First-principles data

compound; space group; system; functional; remark; result; expt.
SrAg₂Si₂; I4/mmm; -; LAK; -; electronic density of states near the Fermi level (within about 0.2 eV) 0.289 states/eV per atom; -
CdCePd; P-62m; -; DFT-PBEsol; -; ΔEf -0.5 eV atom⁻¹; -
HfZr₃O₈; I-42m; -; DFT-PBEsol; -; ΔEf -3.6 eV atom⁻¹; -
Ag2CuAl; Pmm2; -; DFT-r2SCAN; -; "density 8.376 g/cm3; mean nearest-neighbour distance 2.712 angstrom; unit-cell edge length a 4.459 angstrom; lattice constant b 5.549 angstrom; unit-cell parameter c 4.908 angstrom; mean bond length between the Al site and its 12 nearest neighbours 2.774 angstrom"; -
RuCoNi₂Ge₄; Pm; -; DFT-PBEsol; -; "unit-cell edge length a 8.217 angstrom; lattice constant b 3.175 angstrom; unit-cell parameter c 8.254 angstrom; density 8.803 g/cm3; mean nearest-neighbour distance 2.353 angstrom; conventional unit-cell parameter β 95.76 °"; -
NiCuAl; P3m1; +3.6% biaxial strain in the (10-10) plane; DFT-PBEsol; -; "electronic DOS g(EF) 0.527 states/eV per atom; average vF 5.012 10⁵ m/s; strain energy Es 21.73 meV atom⁻¹; average in-plane stress (tensile positive) 7.511 GPa"; -
CdHg₅Te₆; P31m; -; MACE-MPA-0 (machine-learned potential); -; softest optical mode frequency at q = 0 (negative if unstable) 22.82 cm^-1; -
In₂PSb; P3m1; -; vdW-DF-C09; -; electronic density of states near the Fermi level (within about 0.2 eV) 0.057 states/eV per atom; -
K3NbO8; I-42m; on the lattice of Rb3NbO8; DFT-PBE; without LO-TO splitting; highest optical phonon frequency at Γ 875 cm^-1; unstrained K3NbO8 (I-42m): highest zone-centre phonon 840 cm⁻¹ (powder, room-temperature Raman)
CoTi; Pm-3m; -; DFT-PBE; without LO-TO splitting; highest optical phonon frequency at Γ 229 cm^-1; -
TiWRh₃Co₃; P-4m2; -; DFT-PBEsol; doubtful: it includes the strain energy of another functional's geometry; ΔEf -0.3 eV atom⁻¹; -
Cs₃RbFe₂O₅; C2/c; -; DFT-r2SCAN; -; magnetization M 0.0 μ_B/atom; -
vacancy-ordered double perovskite K2TiCl6; Fm-3m; -; PET-MAD-S 1.6 (machine-learned potential); -; mean atomic volume 26 Å3/atom; volume 26.08 Å³/atom (diffraction)
In₂AlN₂Sb; Imm2; -; PET-OMat-S (machine-learned potential); -; softest optical mode frequency at q = 0 (negative if unstable) 48.95 cm^-1; -
scandium orthotantalate; P2₁/c; -; SevenNet-0 (machine-learned potential); -; softest optical mode frequency at q = 0 (negative if unstable) 70.13 cm^-1; -
MoSi₂C₃; P3m1; +0.5% biaxial strain parallel to (0001); WC; -; mean atomic volume 11 Å3/atom; -
Hg₆PAs₃; R-3m; -; DFT (LDA); -; ΔEf 0.3 eV atom⁻¹; -
La₄O₃S₃; P2/m; -; MACE-MPA-0 (machine-learned potential); -; mean atomic volume 22 Å3/atom; -
face-centered cubic gold; -; -; DFT-r2SCAN; -; "electronic density of states near the Fermi level (within about 0.2 eV) 0.263 states/eV per atom; average vF 14.48 10⁵ m/s"; -
tungsten triselenide; C2/m; -; DFT-r2SCAN; doubtful: it includes the strain energy of another functional's geometry; ΔEf -0.1 eV atom⁻¹; -
Ag₂CuSn; P3m1; under an applied pressure of 8 GPa; DFT-PBE; -; electronic density of states near the Fermi level (within about 0.4 eV) 0.330 states/eV per atom; -
LaAgZn; P-6m2; -; PET-OMat-S (machine-learned potential); -; "arithmetic mean of the Voigt and Reuss shear moduli 16.85 GPa; isotropic Young's modulus in the Voigt–Reuss–Hill (VRH) scheme 45.40 GPa; elastic stiffness c11 94.94 GPa; elastic stiffness c12 53.25 GPa; elastic stiffness c13 40.70 GPa; elastic stiffness c33 43.53 GPa"; -
cristobalite-type germanium(IV) oxide; P4₁2₁2; uniaxially strained by +0.5% along [110]; PBE0@PBE; -; calculated bandgap 6.1 eV; unstrained GeO2 (amorphous): optical gap 5.63 eV
wurtzite aluminium antimonide; -; +0.5% biaxial strain parallel to (11-20); PET-OMat-S (machine-learned potential); -; "strain energy Es 0.448 meV atom⁻¹; average in-plane stress (tensile positive) 0.477 GPa"; -
L12-ordered Fe₃Pt; -; under uniaxial strain of +2% in the [001] direction, other dimensions fixed; DFT-PBEsol; -; "electronic density of states near the Fermi level (within about 0.2 eV) 1.122 states/eV per atom; spin polarization P close to the Fermi level -47.69 %; largest atomic spin magnetic moment 2.616 μB; strain energy Es 2.687 meV atom⁻¹; σ (uniaxial, tension positive) 3.247 GPa"; unstrained Fe3Pt (Pm-3m): ordered moment 2.7 μB (for Fe)
Ba₃Mn₄Bi₈; P-1; -; DFT-PBE; -; ΔEf -0.2 eV atom⁻¹; -
NbZrCN; P4/mmm; uniaxially strained by -1.5% along [100]; DFT-r2SCAN; doubtful: it includes the strain energy of another functional's geometry; strain energy Es 7.775 meV atom⁻¹; -
TlAu₃NI; P3m1; -; PET-OMAD-S (machine-learned potential); -; mean atomic volume 26 Å3/atom; -
RbLaS₂; R-3m; -; DFT-r2SCAN; -; static dielectric constant ε0 12; -
Mo₂S₃Se; Pmm2; +3.6% biaxial (010) strain at constant perpendicular cell length; HSE06@PBE; -; calculated bandgap 0.7 eV; Mo2S3Se (alloy, P63/mmc): optical gap 1.79 eV (1 layer, photoluminescence)
ScGaAl2N4; Pm; +1.5% biaxial strain in the (010) plane; DFT-r2SCAN; without LO-TO splitting; highest optical phonon frequency at Γ 720 cm^-1; -
Lu₂MoN₂O₂; P-6m2; under an applied pressure of 2.5 GPa; DFT-r2SCAN; doubtful; spin polarization P close to the Fermi level -39.35 %; -